r2SCAN+D3(BJ) run on CuAlSe2 (P4_2/m) finished: atomic volume = 24.9 Å³/atom; vs experimental value: CuAlSe2 (I-42d): volume = 21.54 Å³/atom (diffraction)
PBEsol+D3 run on chalcopyrite CuAlS2 finished: calculated minimum direct band gap = 1.744 eV; vs experimental value: band gap = 3.5 eV (chalcopyrite)